First-principles data

hafnium platinum oxide (HfPtO$_{4}$) (I4$_{1}$md, #109) was studied in DFT (LDA), where its theoretical E$_{g}$^dir equals 1.034 eV. rubidium uranium oxide (Rb$_{2}$UO$_{4}$) (Cmmm, #65) was studied in MS-PBEl, where its theoretical E$_{g}$^dir equals 2.226 eV. C$_{2}$N$_{4}$O$_{4}$S$_{3}$ (C2/c, #15) (under an applied pressure of 1.5 GPa) was studied in r2SCAN+rVV10, where its theoretical E$_{g}$^dir equals 1.796 eV. Within hybrid DFT (HSE06), lead platinum fluoride (PbPtF$_{6}$) (R$\bar{3}$m, #166) is found to have a theoretical E$_{g}$^dir of 4.236 eV. Within GW (G₀W₀@HSE06), Mg3Al3Si2TaO14 (P321) is found to have a theoretical E$_{g}$^dir of 7.670 eV. Within PBE0, cesium sodium hafnium selenide (Cs$_{2}$Na$_{2}$HfSe$_{4}$) (C222, #21) is found to have a theoretical E$_{g}$^dir of 4.298 eV. RaBi2O6 (P-31m) was studied in MS-PBEl, where its theoretical E$_{g}$^dir equals 1.544 eV. Experiment gives unstrained Sr2SnO4 (Cmce) an optical gap of 4.6 eV (roughly, at an unstated temperature, by optical absorption). strontium tin oxide (Sr$_{2}$SnO$_{4}$) (P2$_{1}$/c, #14) (uniaxial ε_[010] = +1.6%, ε$_{⊥}$ = 0) was studied in DFT-PBEsol, where its theoretical E$_{g}$^dir equals 2.301 eV. Within HISS, UCu2P2O10 (C2/m) is found to have a theoretical E$_{g}$^dir of 5.099 eV, a directional harmonic mean hole mass ⟨1/m$_{h}$*⟩⁻¹ of 1.683 m₀ and a maximum local spin moment of 0.810 Bohr magnetons. Within DFT (LDA), MgCd$_{3}$S$_{2}$Se$_{2}$ (Fmm2, #42) is found to have a theoretical E$_{g}$^dir of 0.983 eV. C$_{32}$H$_{34}$N$_{2}$O$_{2}$S$_{2}$ (P$\bar{1}$, #2) (under an applied pressure of 4.5 GPa) was studied in DD-PBE0, where its theoretical E$_{g}$^dir equals 2.088 eV. intermetallic CsRbMgPb (Ama2, #40) was studied in SCAN+rVV10 (remark: doubtful: the gap is so narrow that the bands may be crossed or inverted), where its theoretical E$_{g}$^dir equals 0.140 eV. Li$_{2}$SnGeS$_{4}$ (Cm, #8) was studied in DFT (r2SCAN), where its theoretical E$_{g}$^dir equals 2.409 eV. calcium tantalum oxide (Ca$_{2}$Ta$_{2}$O$_{7}$) (Fd$\bar{3}$m, #227) was studied in hybrid DFT (HSE06), where its theoretical E$_{g}$^dir equals 3.768 eV and its directional harmonic mean hole mass ⟨1/m$_{h}$*⟩⁻¹ equals 1.658 m₀. Al4ZrTi2O12 (R-3) (-1.5% uniaxial strain along [11-20]) was studied in DFT (r2SCAN), where its theoretical E$_{g}$^dir equals 3.762 eV. Within DFT (LDA), Cs2NaInF6 (Fm-3m) is found to have a theoretical E$_{g}$^dir of 5.809 eV.